Calculated properties

Task: estimate the MACE-MPA-0 (machine-learned potential) result for SnPbSi2O8 (space group Pmmm).
Answer: lowest optical phonon at the zone centre (negative if imaginary) 91.08 cm⁻¹

Q: What does PBE give for Ti₂CrB₂ (space group #127)?
A: The lowest optical phonon at the zone centre (negative if imaginary) is 179.4 cm⁻¹.

Q: What does PBEsol give for ordered Mg₀.₅Hg₀.₅S (space group #160) ((0001) plane strained biaxially by +1.5%)?
A: The lowest optical phonon at the zone centre (negative if imaginary) is 45.82 cm⁻¹.

Task: estimate the Stillinger-Weber (force field) result for ordered Cd₀.₂Hg₀.₄Zn₀.₄Te (space group #44) (+0.75% axial strain in the [100] direction).
Answer: lowest optical phonon at the zone centre (negative if imaginary) 33.25 cm⁻¹

Task: estimate the PET-OMat-S (machine-learned potential) result for BaAl4 (space group I4/mmm) (at 2 GPa).
Answer: lowest optical phonon at the zone centre (negative if imaginary) 81.63 cm⁻¹

Task: estimate the SevenNet-0+D3(BJ) (machine-learned potential) result for GaS (space group #166).
Answer: lowest optical phonon at the zone centre (negative if imaginary) 51.45 cm⁻¹

Q: What does PBEsol give for CSi3O8 (space group Cmmm)?
A: The lowest optical phonon at the zone centre (negative if imaginary) is -652.9 cm⁻¹ and the mean electronic relative permittivity is 4.259.

Task: estimate the PET-MAD-S 1.6 (machine-learned potential) result for InGaAlSb3 (space group Imm2) (-0.5% uniaxial strain along [001]).
Answer: lowest optical phonon at the zone centre (negative if imaginary) 47.04 cm⁻¹

Q: What does r2SCAN give for WO₃ (space group #221)?
A: The lowest optical phonon at the zone centre (negative if imaginary) is -274.9 cm⁻¹.

Task: estimate the Stillinger-Weber (force field) result for an ultrathin sheet of WS₂ (in-plane uniaxial ε = +0.5%, ⊥ shortest lattice translation).
Answer: lowest optical phonon at the zone centre (negative if imaginary) 276.6 cm⁻¹

Q: What does PBE give for HfSiO₄ (space group #65) ((001) in-plane biaxial strain of -3%, no out-of-plane cell relaxation)?
A: The lowest optical phonon at the zone centre (negative if imaginary) is 82.00 cm⁻¹.

Q: What does GFN1-xTB (tight binding) give for ordered Ge₀.₇₅Si₀.₂₅ (space group #166) ((0001) in-plane biaxial strain of +1.5%, no out-of-plane cell relaxation)?
A: The lowest optical phonon at the zone centre (negative if imaginary) is 47.05 cm⁻¹.

Q: What does PET-MAD-S 1.6 (machine-learned potential) give for Ti₃Mo₃Al₄ (space group #38)?
A: The lowest optical phonon at the zone centre (negative if imaginary) is 116.3 cm⁻¹.

Task: estimate the r2SCAN result for an ultrathin sheet of ordered MoTe₁.₅S₀.₅ (under an in-plane biaxial strain of +2.4%).
Answer: lowest optical phonon at the zone centre (negative if imaginary) 83.58 cm⁻¹

Task: estimate the LDA result for ordered Hg₀.₅Zn₀.₅Te (space group #156).
Answer: lowest optical phonon at the zone centre (negative if imaginary) 27.05 cm⁻¹

Task: estimate the r2SCAN+D4 result for GaP (space group R-3m).
Answer: lowest optical phonon at the zone centre (negative if imaginary) 76.08 cm⁻¹, mean electronic relative permittivity 10.91 and long-wavelength refractive index (mean over directions) 3.303
Experimentally, GaP (F-43m) has an electronic permittivity of 9.11 (300 K) and a refractive index of 3.36 (at 640 nm).

Task: estimate the MACE-MPA-0 (machine-learned potential) result for Ta3SnSe6 (space group P63/mcm).
Answer: lowest optical phonon at the zone centre (negative if imaginary) 23.93 cm⁻¹

Task: estimate the PBEsol result for KSrCO₃F (space group #187) (uniaxial ε_[0001] = +4.5%, ε_⊥ = 0).
Answer: lowest optical phonon at the zone centre (negative if imaginary) 57.41 cm⁻¹, mean electronic relative permittivity 2.329, long-wavelength refractive index (mean over directions) 1.526 and birefringence (extraordinary less ordinary index) -0.123
Experimentally, unstrained KSrCO3F (P-6m2) has a size of the birefringence of 0.1049 (at 1064 nm, refractive indices measured at five wavelengths).

Task: estimate the SevenNet-0 (machine-learned potential) result for MoCo₃Si₈ (space group #65) (remark: doubtful: it relaxed to a cell whose proportions differ from the given one's by over 8%).
Answer: lowest optical phonon at the zone centre (negative if imaginary) -43.63 cm⁻¹

Q: What does MACE-MPA-0 (machine-learned potential) give for HfZrCoP (space group #11)?
A: The lowest optical phonon at the zone centre (negative if imaginary) is 87.24 cm⁻¹.

Q: What does PBE give for SrGaGeH (space group #156) ((10-10) plane strained biaxially by -1%)?
A: The lowest optical phonon at the zone centre (negative if imaginary) is 111.2 cm⁻¹.

Task: estimate the PBEsol result for HfWN₂ (space group #187).
Answer: lowest optical phonon at the zone centre (negative if imaginary) 97.42 cm⁻¹

Task: estimate the MACE-MPA-0+D3(BJ) (machine-learned potential) result for ordered AlSe₀.₈₇₅S₀.₁₂₅ (space group #8).
Answer: lowest optical phonon at the zone centre (negative if imaginary) 24.22 cm⁻¹

Task: estimate the MACE-MPA-0 (machine-learned potential) result for MoTi3V2N6 (space group Pmm2).
Answer: lowest optical phonon at the zone centre (negative if imaginary) -127.2 cm⁻¹

Task: estimate the PBEsol result for ScGaAl2N4 (space group P-42m).
Answer: lowest optical phonon at the zone centre (negative if imaginary) 206.7 cm⁻¹ and mean electronic relative permittivity 5.706

Q: What does PBEsol give for an ultrathin sheet of InTe (using the InSe cell parameters)?
A: The lowest optical phonon at the zone centre (negative if imaginary) is 30.66 cm⁻¹.

Task: estimate the PBEsol result for AlCu2InO4 (space group P-3m1) (-0.8% biaxial strain in the (0001) plane).
Answer: lowest optical phonon at the zone centre (negative if imaginary) 49.00 cm⁻¹

Task: estimate the MACE-MPA-0 (machine-learned potential) result for hcp Mg (space group P63/mmc) (+0.75% uniaxial strain along [11-20]).
Answer: lowest optical phonon at the zone centre (negative if imaginary) 119.0 cm⁻¹

Q: What does PET-OMAD-S (machine-learned potential) give for GaInAsBi (space group #160)?
A: The lowest optical phonon at the zone centre (negative if imaginary) is 32.72 cm⁻¹.

Q: What does PET-OMAD-S (machine-learned potential) give for TiNbGe₂Si₂ (space group #22)?
A: The lowest optical phonon at the zone centre (negative if imaginary) is 132.5 cm⁻¹.

Q: What does LDA+U give for KLaTi₂O₆ (space group #225)?
A: The lowest optical phonon at the zone centre (negative if imaginary) is -167.0 cm⁻¹.

Q: What does SevenNet-l3i5 (machine-learned potential) give for delafossite AuAlO₂ (space group #166)?
A: The lowest optical phonon at the zone centre (negative if imaginary) is -86.24 cm⁻¹.